Simulation summary

NbCrSi [No. 189], +1.6% [11-20] uniaxial strain by DFT-PBE => mean transverse strain -0.480 %
MoSiC₂ [No. 186], pressure: 5 GPa by rev-vdW-DF2 => density of states within about 0.2 eV of the Fermi level 0.420 states/eV per atom
NaCl-type CdSe by PET-OMat-S (machine-learned potential) (remark: doubtful: it includes the strain energy of another functional's geometry) => energy of formation -0.5 eV per atom [experimental value: CdSe (P63mc): formation enthalpy = -140 kJ/mol (298 K, thermochemical tables)]
BaFe₄O₆ [No. 12] by PBE+U => lattice constant a 5.724 Å, lattice constant b 5.739 Å, lattice constant c 8.306 Å, β of the conventional cell 90.20 °